First-principles data

InGa3S4 [P3m1] | PBE+D3(BJ) | calculated widest gap near the Fermi level: 1.225 eV | calculated gap between filled and empty levels: 1.225 eV
Ag2LiNaCl4 [Pmm2, orthorhombic], cadmium dopant on a lithium site (Cd_Li), 1 of 4 replaced | GGA-PBEsol | lattice constant a: 3.906 Å | lattice constant b: 5.446 Å | lattice constant c: 7.679 Å | mean distance from the doped site to its 6 nearest neighbours: 2.854 Å | change in volume per atom: 2.783 %
ordered Mg0.5Zn0.5Se (11-20) surface [R3m, rhombohedral], 10.2 Å thick film | GGA-PBEsol | electron affinity: 3.8 eV
wurtzite mercury sulfide | HSE06 | calculated band gap: 0.3 eV; vs measured: HgS (phase not stated): band gap = 2.0 eV (pigment vermilion)
alpha-NiS [P63/mmc] | SevenNet-0 (machine-learned potential) | volume: 13 Å³/atom; vs measured: volume = 13.71 Å³/atom (300 K, diffraction)
HCdOCl [P6_3mc, hexagonal], silver dopant on a cadmium site (Ag_Cd), 1 of 8 replaced | GGA-PBEsol | lattice constant a: 3.657 Å | lattice constant c: 10.20 Å | mean distance from the doped site to its 3 nearest neighbours: 2.300 Å | change in volume per atom: -0.523 %
RuMnLaSi2 (100) surface [I-4m2, tetragonal], 6.1 Å thick film | GGA-PBEsol | surface energy: 2.0 J/m2
BiNbLi2O6 [R-3, rhombohedral], tungsten dopant on a niobium site (W_Nb), 1 of 4 replaced | MS2 | calculated widest gap near the Fermi level: 1.132 eV | calculated gap between filled and empty levels: 0.000 eV
dihafnium sulfide [P6_3/mmc, hexagonal], zirconium dopant on a hafnium site (Zr_Hf), 25% Zr doping, -0.8% biaxial strain in the (0001) plane | GGA-PBE | density of states within about 0.4 eV of the Fermi level: 0.465 states/eV per atom
CoAuAs2 (10-10) surface [P-3m1, trigonal], 10.0 Å thick film | GGA-PBE | surface energy: 0.5 J/m2
BiSb3Se6 [Cm], sheet, 1 layer | r2SCAN+D3(BJ) | energy of formation: -0.3 eV/atom
Al2CuAg (11-20) surface [R3m, rhombohedral], 5.8 Å thick film | vdW-DF (remark: doubtful: it includes the strain energy of another functional's geometry) | surface energy: 0.9 J/m2